Simulation summary

When Ni₂SeS (No. 187) is calculated with PET-OMat-S (machine-learned potential), the VRH shear modulus G is 16.30 GPa, the E_VRH is 46.76 GPa, the elastic stiffness c11 is 154.5 GPa, the elastic stiffness c12 is 107.5 GPa, the elastic stiffness c13 is 95.68 GPa and the elastic stiffness c33 is 161.1 GPa. We ran MEAM (force field) on L10 NiFe (No. 123) and found that its VRH shear modulus G is 70.90 GPa, its E_VRH is 188.0 GPa, its elastic stiffness c11 is 332.9 GPa, its elastic stiffness c12 is 90.90 GPa, its elastic stiffness c13 is 111.0 GPa and its elastic stiffness c33 is 325.6 GPa. We ran SevenNet-l3i5 (machine-learned potential) on W (Im-3m) and found that its VRH shear modulus G is 90.49 GPa, its E_VRH is 248.2 GPa, its elastic stiffness c11 is 455.5 GPa, its elastic stiffness c12 is 254.6 GPa and its elastic stiffness c44 is 84.38 GPa. In experiments on W (Im-3m), the shear modulus is 160 GPa (bcc, polycrystal), the Young's modulus is 411 GPa (bcc), the C11 is 501 GPa (cubic, single crystal, 293 K), the C12 is 198 GPa (bcc) and the C44 is 153 GPa (single crystal). When Sn₂SSe (No. 166) is calculated with DFT-PBE, the VRH shear modulus G is 29.70 GPa, the E_VRH is 74.62 GPa, the elastic stiffness c11 is 88.56 GPa, the elastic stiffness c12 is 26.83 GPa, the elastic stiffness c13 is 38.11 GPa and the elastic stiffness c33 is 75.90 GPa. We ran DFT (LDA) on hexagonal-diamond Ge (P63/mmc) (remark: doubtful) and found that its VRH shear modulus G is 51.49 GPa, its E_VRH is 125.1 GPa, its Poisson's ratio (Voigt–Reuss–Hill average) is 0.215, its Vickers hardness HV from an empirical formula is 7.775 GPa, its longitudinal sound velocity vl (polycrystalline) is 5.064 km/s and its isotropic aggregate VS is 3.052 km/s. In the lab, Ge (Fd-3m) shows a shear modulus of 54.5 GPa (isotropic aggregate from single-crystal data), a Young's modulus of 128 GPa, a Poisson's ratio of 0.28, a microindentation hardness of 800 kgf/mm², or 7.85 GPa (single crystal) and a longitudinal speed of sound of 5.41 km/s. In the lab, Ge (cubic, Fd-3m) shows a transverse speed of sound of 3.207 km/s (0 K). We ran PET-OMAD-S+D3(BJ) (machine-learned potential) on the rubidium barium iodide RbBaI₃ (No. 62) and found that its VRH shear modulus G is 7.02 GPa, its E_VRH is 18.27 GPa, its Poisson's ratio (Voigt–Reuss–Hill average) is 0.302, its longitudinal sound velocity vl (polycrystalline) is 2.260 km/s, its isotropic aggregate VS is 1.204 km/s and its elastic Debye temperature θD is 115.8 K. We ran DFT-r2SCAN on the copper indium gallium oxide Cu₂InGaO₄ (No. 164) and found that its VRH shear modulus G is 46.06 GPa, its E_VRH is 125.6 GPa, its elastic stiffness c11 is 203.9 GPa, its elastic stiffness c12 is 92.42 GPa and its elastic stiffness c13 is 110.7 GPa. When the Ag-Al-Nb-Co compound AgAl₂NbCo₈ (No. 156) is calculated with PET-OMat-S (machine-learned potential), the VRH shear modulus G is 56.26 GPa, the E_VRH is 151.0 GPa, the elastic stiffness c11 is 243.0 GPa, the elastic stiffness c12 is 124.8 GPa, the elastic stiffness c13 is 110.9 GPa and the elastic stiffness c33 is 255.6 GPa. We ran GFN1-xTB (tight binding) on Ti₃V₂CN₄ (No. 166) and found that its VRH shear modulus G is 113.0 GPa, its E_VRH is 291.8 GPa, its elastic stiffness c11 is 397.9 GPa, its elastic stiffness c12 is 179.8 GPa, its elastic stiffness c13 is 145.4 GPa and its elastic stiffness c33 is 360.5 GPa. We ran PET-MAD-S 1.6 (machine-learned potential) on the titanium tantalum niobium nitride TiTa₂Nb₃N₆ (No. 156) and found that its VRH shear modulus G is 217.7 GPa, its E_VRH is 511.3 GPa, its elastic stiffness c11 is 532.1 GPa, its elastic stiffness c12 is 123.6 GPa, its elastic stiffness c13 is 89.25 GPa and its elastic stiffness c33 is 696.8 GPa. We ran GFN1-xTB (tight binding) on Al₆NP₅ (No. 21) and found that its VRH shear modulus G is 36.36 GPa, its E_VRH is 93.39 GPa, its Poisson's ratio (Voigt–Reuss–Hill average) is 0.284, its Vickers hardness HV from an empirical formula is 5.491 GPa, its longitudinal sound velocity vl (polycrystalline) is 7.235 km/s and its isotropic aggregate VS is 3.973 km/s. We ran PET-MAD-S 1.6 (machine-learned potential) on the lithium antimonide LiSb (No. 123) and found that its VRH shear modulus G is 14.74 GPa, its E_VRH is 39.52 GPa, its elastic stiffness c11 is 103.0 GPa, its elastic stiffness c12 is 26.07 GPa, its elastic stiffness c13 is 17.26 GPa and its elastic stiffness c33 is 60.06 GPa. When InGaS2 (P4/mmm) is calculated with PET-MAD-S 1.6 (machine-learned potential), the VRH shear modulus G is 28.94 GPa, the E_VRH is 75.13 GPa, the elastic stiffness c11 is 100.8 GPa, the elastic stiffness c12 is 48.92 GPa, the elastic stiffness c13 is 36.73 GPa and the elastic stiffness c33 is 111.9 GPa. When GeSi₂C₃ (No. 186) is calculated with PET-OMat-S (machine-learned potential), the VRH shear modulus G is 166.4 GPa, the E_VRH is 388.5 GPa, the elastic stiffness c11 is 435.1 GPa, the elastic stiffness c12 is 98.26 GPa, the elastic stiffness c13 is 49.11 GPa and the elastic stiffness c33 is 487.6 GPa. When KSbO₃ (No. 148) is calculated with DFT-PBE, the VRH shear modulus G is 31.36 GPa, the E_VRH is 80.61 GPa, the elastic stiffness c11 is 159.4 GPa, the elastic stiffness c12 is 71.92 GPa and the elastic stiffness c13 is 21.36 GPa. We ran PET-OMAD-S (machine-learned potential) on the titanium vanadium gallium germanide Ti₃V₃GaGe (No. 146) and found that its VRH shear modulus G is 49.69 GPa, its E_VRH is 133.0 GPa, its elastic stiffness c11 is 202.9 GPa, its elastic stiffness c12 is 101.4 GPa, its elastic stiffness c13 is 110.0 GPa and its elastic stiffness c33 is 188.9 GPa. We ran PET-MAD-S 1.6 (machine-learned potential) on the scandium yttrium nitride Sc₂YN₃ (No. 139) and found that its VRH shear modulus G is 143.1 GPa, its E_VRH is 334.1 GPa, its elastic stiffness c11 is 356.8 GPa, its elastic stiffness c12 is 73.59 GPa, its elastic stiffness c13 is 71.91 GPa and its elastic stiffness c33 is 358.9 GPa. When the Hf-W compound Hf₂W (No. 65) is calculated with PET-MAD-S 1.6 (machine-learned potential), the VRH shear modulus G is 32.69 GPa, the E_VRH is 89.59 GPa, the Poisson's ratio (Voigt–Reuss–Hill average) is 0.370, the longitudinal sound velocity vl (polycrystalline) is 3.231 km/s, the isotropic aggregate VS is 1.466 km/s and the elastic Debye temperature θD is 182.2 K. When the Li-Cu-Zn compound LiCu₂Zn (No. 123) is calculated with SevenNet-l3i5 (machine-learned potential), the VRH shear modulus G is 30.32 GPa, the E_VRH is 81.42 GPa, the elastic stiffness c11 is 104.5 GPa, the elastic stiffness c12 is 75.85 GPa, the elastic stiffness c13 is 75.68 GPa and the elastic stiffness c33 is 113.0 GPa. We ran DFT-PBEsol on TiSiO₄ (No. 82) and found that its VRH shear modulus G is 25.40 GPa, its E_VRH is 70.36 GPa, its elastic stiffness c11 is 140.5 GPa, its elastic stiffness c12 is 73.00 GPa, its elastic stiffness c13 is 91.58 GPa and its elastic stiffness c33 is 127.1 GPa. When the zirconium nitride ZrN (No. 225) (on the lattice of InN) is calculated with PET-MAD-S 1.6 (machine-learned potential), the VRH shear modulus G is 124.2 GPa, the E_VRH is 307.8 GPa, the elastic stiffness c11 is 425.9 GPa, the elastic stiffness c12 is 82.15 GPa, the elastic stiffness c44 is 99.70 GPa and the Poisson's ratio (Voigt–Reuss–Hill average) is 0.239. When unstrained ZrN (Fm-3m) is measured, the shear modulus is 160 GPa, the C11 is 471 GPa (295 K, neutron scattering), the C12 is 88 GPa (295 K, neutron scattering), the C44 is 138 GPa (295 K, neutron scattering) and the Poisson's ratio is 0.25. When unstrained ZrN (fcc, Fm-3m) is measured, the Young's modulus is 510 GPa. When PbSi₂C₃ (No. 186) is calculated with DFT-PBEsol, the VRH shear modulus G is 115.7 GPa, the E_VRH is 282.0 GPa, the elastic stiffness c11 is 337.4 GPa, the elastic stiffness c12 is 90.37 GPa and the elastic stiffness c13 is 57.70 GPa. We ran MACE-MPA-0 (machine-learned potential) on RbBiO2 (R-3m) and found that its VRH shear modulus G is 34.42 GPa, its E_VRH is 87.69 GPa, its elastic stiffness c11 is 120.7 GPa, its elastic stiffness c12 is 42.37 GPa, its elastic stiffness c13 is 36.49 GPa and its elastic stiffness c33 is 110.4 GPa. When Ga₄TeSe₂S (No. 156) is calculated with PET-MAD-S 1.6+D3(BJ) (machine-learned potential), the VRH shear modulus G is 19.81 GPa, the E_VRH is 49.79 GPa, the elastic stiffness c11 is 93.66 GPa, the elastic stiffness c12 is 25.25 GPa, the elastic stiffness c13 is 11.46 GPa and the elastic stiffness c33 is 45.98 GPa.